Simulation summary

Calculations on SrHOBr in P3m1 with r²SCAN+D4 yield an average electronic part of the relative permittivity of 3.003, a zero-frequency electronic refractive index (directional average) of 1.733 and a signed birefringence (nε − nω) of -0.042.
With r²SCAN+D4, we obtain for trigonal silver dicyanamide (AgC2N3) ([0001], [11-20] shear strain component = +2.25%) an average electronic part of the relative permittivity of 3.619 and a zero-frequency electronic refractive index (directional average) of 1.902.
Calculations on Ca3AlO4F in I4/mcm, tetragonal with AK13 yield an average electronic part of the relative permittivity of 3.134, a zero-frequency electronic refractive index (directional average) of 1.770 and a signed birefringence (nε − nω) of -0.005.
With DFT (PBEsol), we obtain for NaBaAgSnS4 in I-4 an average electronic part of the relative permittivity of 6.061 and a zero-frequency electronic refractive index (directional average) of 2.462.
With PBEsol+D3(BJ), we obtain for Zn2SnO4 in I41/amd (at 9 GPa) (remark: doubtful) an average electronic part of the relative permittivity of 5.362 and a zero-frequency electronic refractive index (directional average) of 2.316. In the lab, Zn2SnO4 (Fd-3m) shows an electronic permittivity of 4.06 (film, optical reflectance). In the lab, Zn2SnO4 (Fd-3m) at ambient pressure shows a refractive index of 2.
With DFT (r2SCAN), we obtain for SrCaO2 in P4/mmm an average electronic part of the relative permittivity of 3.531, a zero-frequency electronic refractive index (directional average) of 1.879 and a signed birefringence (nε − nω) of 0.001.
Calculations on Pt2AsP3 in P2_1, monoclinic with DFT (PBEsol) yield an average electronic part of the relative permittivity of 20.06 and a zero-frequency electronic refractive index (directional average) of 4.479.
With r²SCAN+D3(BJ), we obtain for chalcopyrite-type BeSiP2 an average electronic part of the relative permittivity of 8.680 and a zero-frequency electronic refractive index (directional average) of 2.946.
With DFT (r2SCAN), we obtain for Y2VAsO8 in I-4m2 an average electronic part of the relative permittivity of 3.646, a zero-frequency electronic refractive index (directional average) of 1.909 and a signed birefringence (nε − nω) of 0.160.
Calculations on Ag2TaAsO6 in P-1, triclinic with DFT (r2SCAN) yield an average electronic part of the relative permittivity of 3.992 and a zero-frequency electronic refractive index (directional average) of 1.998.
With DFT (PBEsol), we obtain for BiMoN3 (bismuth molybdenum nitride) in Pmc2_1, orthorhombic (remark: doubtful) an average electronic part of the relative permittivity of 15.84 and a zero-frequency electronic refractive index (directional average) of 3.979.
Calculations on Ba4SrN2S2 in C2/m, monoclinic with DFT (PBEsol) (remark: doubtful) yield an average electronic part of the relative permittivity of 6.759 and a zero-frequency electronic refractive index (directional average) of 2.600.
With DFT (PBEsol), we obtain for CaGaAlS4 in Cmcm an average electronic part of the relative permittivity of 5.170 and a zero-frequency electronic refractive index (directional average) of 2.274.
Calculations on BaSrZr2O6 (barium strontium zirconium oxide) in R3, rhombohedral with r²SCAN+D3(BJ) yield an average electronic part of the relative permittivity of 3.860, a zero-frequency electronic refractive index (directional average) of 1.965 and a signed birefringence (nε − nω) of -0.101.
With DFT (PBEsol), we obtain for Bi4O7 in P-1 (+3% biaxial strain in the (100) plane, other dimensions held) (remark: doubtful) an average electronic part of the relative permittivity of 7.018 and a zero-frequency electronic refractive index (directional average) of 2.649.
With DFT (r2SCAN), we obtain for BaGa2Se4 (barium gallium selenide) in Cccm, orthorhombic an average electronic part of the relative permittivity of 5.364 and a zero-frequency electronic refractive index (directional average) of 2.316.
With DFT (PBEsol), we obtain for ZnAlAsS in R3m, rhombohedral (remark: doubtful) an average electronic part of the relative permittivity of 7.743 and a zero-frequency electronic refractive index (directional average) of 2.783.
With r²SCAN+D3(BJ)-ATM, we obtain for CsK3Au2Sb2 (cesium potassium gold antimonide) in Pm, monoclinic (remark: doubtful) an average electronic part of the relative permittivity of 6.687 and a zero-frequency electronic refractive index (directional average) of 2.586.
Calculations on PbTi2SnO6 in Amm2 (+1.2% biaxial strain in the (001) plane) with DFT (PBEsol) (remark: doubtful) yield an average electronic part of the relative permittivity of 6.913 and a zero-frequency electronic refractive index (directional average) of 2.629.
With N12, we obtain for ZnTlF3 (zinc thallium fluoride) in Pm-3m, cubic an average electronic part of the relative permittivity of 3.204, a zero-frequency electronic refractive index (directional average) of 1.790 and a signed birefringence (nε − nω) of 0.000.
Calculations on Mg2CdZnS4 in Amm2 with DFT (r2SCAN) yield an average electronic part of the relative permittivity of 4.542 and a zero-frequency electronic refractive index (directional average) of 2.131.
With DFT (PBEsol), we obtain for Cs2CaThSe4 (cesium calcium thorium selenide) in P2/m, monoclinic an average electronic part of the relative permittivity of 5.268 and a zero-frequency electronic refractive index (directional average) of 2.295.
Calculations on gahnite (zinc aluminate) with DFT (PBEsol) yield an average electronic part of the relative permittivity of 3.484, a zero-frequency electronic refractive index (directional average) of 1.867 and a signed birefringence (nε − nω) of 0.000. Experimentally, it has a refractive index of 1.79 (gahnite, at 589 nm, natural mineral).
Calculations on Cs4Au2PSb in Amm2, orthorhombic with r²SCAN+D3(BJ)-ATM yield an average electronic part of the relative permittivity of 6.271 and a zero-frequency electronic refractive index (directional average) of 2.504.